SiO2 (P6_322), -2.4% [11-20] uniaxial strain / TASK / median energy of the optical transitions: 17.21 eV
C49 ZrSi2 / r²SCAN / volume: 16.8 Å³/atom; vs experimental value: volume 16.71 Å³/atom (diffraction)
VRuCoGa (P4mm) / r²SCAN / bulk modulus: 212 GPa
CsLaSeTe (R3m) / r²SCAN / mean electron mass: 0.57 m_e